Calculated properties

Compound; Symmetry; System; Functional; Remark; Result; experiment
rhombohedral Al2PAs; R3m, #160; Pb at the Al position (Pb(Al)) (next to 1 As and 3 P), under -1.2% of biaxial strain in the (0001) plane ({111} on the underlying cubic axes), 1 in 14; LDA; doubtful; "net spin moment of the cell 0.159 μB; largest spin moment on one atom 0.017 μB"; -
tetragonal LiAlSi; P4/nmm, #129; (001)-oriented surface, 6.6 Å film; RPBE+D3; -; calculated band gap 0.00 eV; -
MgZnO2; R-3m; (11-20) surface, 7.6 Å film; LDA; -; calculated band gap 0.69 eV; MgZnO2 (alloy, P63mc): band gap = 4.5 eV (film)
molybdenum(IV) sulfide (MoS2); -; freestanding sheet, under -2.4% of biaxial strain in its plane; PBEsol; -; ionization energy 5.89 eV; -
cubic diamond (carbon); -; -; BLYP; -; calculated band gap 4.37 eV; band gap = 5.5 eV (diamond, bulk)
monoclinic Ba2Sn2HfZr3O12; Cm, #8; -; MACE-MPA-0+D3(BJ) (machine-learned potential); -; energy of formation -3.07 eV/atom; -
rhombohedral CuAlAsI; R3m, #160; freestanding sheet, 4 layers; PBE+D4; -; density of states within about 0.2 eV of the Fermi level 0.366 states/eV per atom; -
cubic aluminium antimonide (AlSb); F-43m, #216; neutral antisite Sb on the Al sublattice (Sb(Al)), 32-atom cell, Sb-rich; MACE-MPA-0 (machine-learned potential); -; defect formation energy 0.86 eV; -
monoclinic VReSi4; C2/m, #12; (100)-oriented surface, 15.4 Å film; r2SCAN; doubtful: it includes the strain energy of another functional's geometry; surface energy 2.47 J/m2; -
trigonal titania (TiO2); P3121, #152; F at the O position (F(O)), 1 in 18; PBE; -; "lattice constant a 5.777 Å; lattice constant c 6.359 Å; mean distance from the doped site to its 2 nearest neighbours 1.965 Å; change in volume per atom 1.440 %"; -
hexagonal diamond elemental tin; P63/mmc, #194; (0001)-oriented surface, 15.1 Å film, hydrogen-capped; rSCAN; doubtful: it includes the strain energy of another functional's geometry; surface energy relative to the bulk and H2 molecules 0.370 J/m²; -
tetragonal ThRu2Ge2; I4/mmm, #139; As at the Ge position (As(Ge)), 1 in 10; r²SCAN+rVV10; -; density of states within about 0.4 eV of the Fermi level 0.422 states/eV per atom; -
ZrTiSi2; Pmn21; -; PBE; -; volume 16.4 Å³/atom; -
B2 CoTi; Pm-3m; (110) surface, 8.4 Å film; CHGNet 0.3.0 (machine-learned potential); -; surface energy 1.12 J/m2; -
α-aluminium oxide; R-3c, #167; P at the O position (P(O)), 1 in 24; HSE06+D3(BJ); -; "calculated widest gap near the Fermi level 2.677 eV; calculated gap between filled and empty levels 2.206 eV; net spin moment of the cell 1 μB; largest spin moment on one atom 0.313 μB"; undoped Al2O3 (α (corundum), R-3c): band gap = 9.0 eV (approximate value)
tetragonal Cs2RbI3; I4/mmm, #139; neutral vacancy on the Cs sublattice (V(Cs)), 30-atom cell, from the pure elements; MACE-MPA-0 (machine-learned potential); -; defect formation energy 2.33 eV; -
orthorhombic SnGePCl; Pmn21, #31; freestanding sheet, 2 layers; r²SCAN+rVV10; -; electron affinity 4.59 eV; -
hexagonal SrCuP; P63/mmc, #194; neutral vacancy on the P sublattice (V(P)), 24-atom cell; r2SCAN; -; density of states within about 0.4 eV of the Fermi level 0.227 states/eV per atom; -
MnCo2Si; -; (110)-oriented film, about 8 Å thick, with Ni for the outermost Co; r2SCAN; -; work function 4.77 eV; -
tetragonal copper(II) oxide (CuO); P42/mmc, #131; (101)-oriented surface, 7.7 Å film; SevenNet-l3i5 (machine-learned potential); -; surface energy 0.59 J/m2; -
Fe3NiB2; Fmm2; -; SCAN; -; "density of states within about 0.4 eV of the Fermi level 0.433 states/eV per atom; spin polarisation near the Fermi level -37.48 %; largest spin moment on one atom 2.511 μB"; -
triclinic TaNbBr5Cl3; P1, #1; -; PBE+D3(BJ); -; energy of formation -1.22 eV/atom; -
CsH2AsO4; P21/m; -; PBEsol; -; mean electron mass 0.52 m_e; -
ZrTiO4; P2/c; (001) surface, 7.7 Å film; PBE; -; electron affinity 3.73 eV; -